{"compound": "scandium zinc aluminum oxide ScZnAlO4", "space_group": "R3m, #160", "system": "+2% biaxial strain parallel to (0001)", "method": "MACE-MPA-0 (machine-learned potential)", "strain energy E_s [meV/atom]": 7.593, "mean in-plane stress σ_∥ (positive = tensile) [GPa]": 5.232}
{"compound": "ordered Hf0.5Ti0.5Ge", "space_group": "Pmn21, #31", "method": "PBE", "heat of formation [eV per atom]": -0.60}
{"compound": "Si2N2O", "space_group": "Cmc21", "method": "SevenNet-0 (machine-learned potential)", "volume per atom [Å³/atom]": 12.2, "lab value": "volume 11.81 Å³/atom (diffraction)"}
{"compound": "Au-Ag-In compound AuAg12In3", "space_group": "Pmmm, #47", "system": "+1.6% strain applied along the [010] axis", "method": "r2SCAN", "average DOS within approximately ±0.4 eV of the Fermi level [states/eV per atom]": 0.277, "strain energy E_s [meV/atom]": 1.090, "axial stress under uniaxial loading (tensile positive) [GPa]": 1.225}
{"compound": "h-MgO", "space_group": "P63/mmc", "system": "+2.25% uniaxial strain along [0001]", "method": "PBE", "strain energy E_s [meV/atom]": 3.152, "axial stress under uniaxial loading (tensile positive) [GPa]": 3.963}
{"compound": "lead hafnium titanium oxide Pb2HfTiO6", "space_group": "I4/m, #87", "method": "r2SCAN", "heat of formation [eV per atom]": -2.70}
{"compound": "Ru-Al compound Ru3Al", "space_group": "Immm, #71", "method": "PBEsol", "volume per atom [Å³/atom]": 13.3}
{"compound": "double perovskite MgLa2TiO6", "method": "PBEsol", "volume per atom [Å³/atom]": 12.0, "lab value": "volume 12.10 Å³/atom (diffraction)"}
{"compound": "barium calcium titanium oxide BaCaTi2O6", "space_group": "P4mm, #99", "method": "MACE-MPA-0 (machine-learned potential)", "lowest optical-branch frequency at the BZ center (negative for an imaginary mode) [cm^-1]": 112.6}
{"compound": "K2Sn2Se5", "space_group": "C2/c", "method": "SCAN", "heat of formation [eV per atom]": -0.81}
{"compound": "lithium tantalum niobium oxide Li2TaNbO6", "space_group": "R3, #146", "method": "PBE", "volume per atom [Å³/atom]": 10.9}
{"compound": "Ge2V2Te5", "space_group": "P-3m1, #164", "system": "P-3m1 ordering, 29% unlike pairs", "method": "rVV10", "remark": "doubtful", "average DOS within approximately ±0.4 eV of the Fermi level [states/eV per atom]": 0.688, "spin polarization around the Fermi energy [%]": 91.81}